First-principles data

NiCuTe (space group F-43m, #216), pressure: 15 GPa
functional: LDA
remark: without LO-TO splitting
ω$_{max}$(Γ): 279 1/cm

Sc3N2 (space group R-3m)
functional: PET-OMat-S (machine-learned potential)
remark: without LO-TO splitting
ω$_{max}$(Γ): 521 1/cm

LuC$_8$ (space group P6/mmm, #191)
functional: MACE-MPA-0 (machine-learned potential)
remark: without LO-TO splitting
ω$_{max}$(Γ): 1274 1/cm

Ni$_2$B (space group I4/mcm, #140), pressure: 8 GPa
functional: SOGGA
remark: without LO-TO splitting
ω$_{max}$(Γ): 544 1/cm

ZnSc$_2$ZrN$_4$ (space group I-4, #82)
functional: HSE06
remark: without LO-TO splitting
ω$_{max}$(Γ): 705 1/cm

zincblende BP (space group F-43m, #216), uniaxial strain ∥ [001]: -1.6%
functional: GGA-PBEsol
remark: without LO-TO splitting
ω$_{max}$(Γ): 819 1/cm
experimental value: unstrained BP (zinc blende, F-43m): highest zone-centre phonon 794 cm⁻¹ (300 K, Raman scattering)

Sr$_2$YAgSe$_4$ (space group P2/m, #10), pressure: 2 GPa
functional: GGA-PBEsol
remark: without LO-TO splitting
ω$_{max}$(Γ): 202 1/cm

YAlO2S (space group P4mm)
functional: HSE06
remark: without LO-TO splitting
ω$_{max}$(Γ): 632 1/cm